First-principles data

formula; symmetry; system; theory; remark; result; lab value
SnGeSb; P-3m1; -; PET-MAD-S 1.6 (machine-learned potential); -; "Voigt–Reuss–Hill shear modulus 6.20 GPa; VRH-averaged elastic modulus E 16.81 GPa; second-order elastic constant C11 52.72 GPa; second-order elastic constant C12 14.52 GPa; second-order elastic constant C13 6.12 GPa; second-order elastic constant C33 26.61 GPa"; -
Pd4In3; R-3; +0.75% [1-100] uniaxial strain; PBEsol; -; "D(E) averaged from about 0.4 eV below to about 0.4 eV above EF 0.368 states/eV per atom; strain energy 0.241 meV/atom; uniaxial stress (+ tensile, − compressive) 0.557 GPa"; -
CuFeBr2I2; P1; -; SCAN0; -; maximum spin magnetic moment on a single atom 3.977 Bohr magnetons; -
Mg3NiO4; Cmmm; -; LDA; -; maximum spin magnetic moment on a single atom 1.498 Bohr magnetons; -
C10H9BrClNO2; P21; external pressure of 8 GPa; r2SCAN+D3(BJ); -; effective mass of electrons 2.05 mₑ; -
scheelite-type CaMoO4; -; -; PBEsol; -; V/N 13 Å³ per atom; volume = 12.99 Å³/atom (298 K, diffraction)
Ba2CaRuSe6; I4/m; -2.4% (001) biaxial strain; HSE06; -; magnetic moment 0.0 μ_B/atom; -
IrNiCoCu; P3m1; -; LDA; -; calculated bandgap energy 0.0 eV; -
RhBiSe; P213; external pressure of 6 GPa; HSE06+BSE; -; median optical transition energy 2.350 eV; -
NiZn2Ga; P63/mmc; -; OFR2; -; D(E) averaged from about 0.2 eV below to about 0.2 eV above EF 0.253 states/eV per atom; -
Te2Se; R3m; -; LDA; -; V/N 28 Å³ per atom; -
Pt2CoAl2; I4/mmm; -; PBEsol+DMFT; -; "long-time d-shell moment in the paramagnet (maximum over sites) 1.605 Bohr magnetons; largest instantaneous d-shell magnetic moment 1.849 Bohr magnetons; quasiparticle mass enhancement 5.728"; -
PbSnO3; R-3; external pressure of 6 GPa; PBEsol; -; calculated bandgap energy 2.1 eV; PbSnO3 (Fd-3m) at ambient pressure: band gap = 2.8 eV (powder, UV-vis diffuse reflectance)
ordered Hf0.5Zr0.5NiSi2; P4mm; external pressure of 4 GPa; HSE06; -; D(E) averaged from about 0.2 eV below to about 0.2 eV above EF 0.407 states/eV per atom; -
C3H6N10Se3; P1; at 2 GPa; M06-SX; -; calculated minimum direct energy gap 1.235 eV; -
Ga5H9; I4mm; external pressure of 2 GPa; HSEsol; -; calculated bandgap energy 2.8 eV; -
Mn4GaAlN2; P-6m2; -; r2SCAN; doubtful; V/N 12 Å³ per atom; -
LaCuSe3; R-3c; -; v2-sregTM; -; D(E) averaged from about 0.4 eV below to about 0.4 eV above EF 0.405 states/eV per atom; -
U2RhCd8; P4/mmm; -; PET-OMat-S (machine-learned potential); -; softest optical mode frequency at q = 0 (negative if unstable) -60.79 1/cm; -
C12H10I2CdN2O4; P-1; -; r2SCAN+D3(BJ); -; V/N 13 Å³ per atom; -
LiLa2O3H; Immm; -; PBEsol; -; V/N 12 Å³ per atom; -
Y4N2STe2; C2/m; -; PET-MAD-S 1.6 (machine-learned potential); -; V/N 24 Å³ per atom; -
C4H9Cl2F3O3PSeSb; P21/c; -; rVV10; -; "Voigt–Reuss–Hill shear modulus 2.82 GPa; VRH-averaged elastic modulus E 7.74 GPa; polycrystalline Poisson's ratio ν (Hill average) 0.370"; -
ScRuZn5; P4/mmm; +2.4% biaxial strain in the (001) plane; HSE06; -; calculated bandgap energy 0.0 eV; -
ordered Al0.5In0.5CrO4; P-3m1; same cell size and shape as ScInCr2O8; PBEsol; -; "Voigt–Reuss–Hill shear modulus 17.98 GPa; VRH-averaged elastic modulus E 44.33 GPa; second-order elastic constant C11 110.1 GPa; second-order elastic constant C12 32.80 GPa; second-order elastic constant C13 6.20 GPa"; -
In3Te4; R-3m; +1.6% [1-100] uniaxial strain; r2SCAN+D3(BJ); -; "unit-cell parameter a 4.317 Å; cell length c 41.04 Å; density 6.497 g/cm3; nearest-neighbor distance averaged over all atoms 2.933 Å; distance from tellurium to the closest atom in its first coordination shell 2.867 Å; largest Te–ligand distance in the first coordination shell 3.267 Å"; unstrained In3Te4 (hR7, R-3m): a = 4.27, c = 40.9 Å
SO2; P21; external pressure of 0.5 GPa; HSE06+D3; -; calculated bandgap energy 4.2 eV; -
PtN2O2; R-3m; -; HSE06+D3(BJ); -; "calculated minimum direct energy gap 3.941 eV; median optical transition energy 7.206 eV"; -
Hg3GeO4; P1; -; HSE06+BSE; -; "lowest direct exciton binding energy 0.409 eV; E_opt (first bright exciton) 2.915 eV; strong-absorption onset (α = 10 μm⁻¹) 2.761 eV; reflectivity at 589 nm 20.31 %; refractive index at 589 nm 2.640"; -
GaAlSb2; Cm; -; PBEsol; -; V/N 29 Å³ per atom; -
HgGeBi2; I-42d; +1.6% [110] uniaxial strain; r2SCAN; -; "D(E) averaged from about 0.2 eV below to about 0.2 eV above EF 0.150 states/eV per atom; strain energy 0.994 meV/atom; uniaxial stress (+ tensile, − compressive) 0.590 GPa"; -
CuO; P42/mmc; +1.5% (110) biaxial strain; optB86b-vdW; -; "D(E) averaged from about 0.2 eV below to about 0.2 eV above EF 0.563 states/eV per atom; mean magnitude of the group velocity on the Fermi surface 2.948 10⁵ m/s; strain energy 1.975 meV/atom; avg. in-plane stress (+ = tension) 1.983 GPa"; -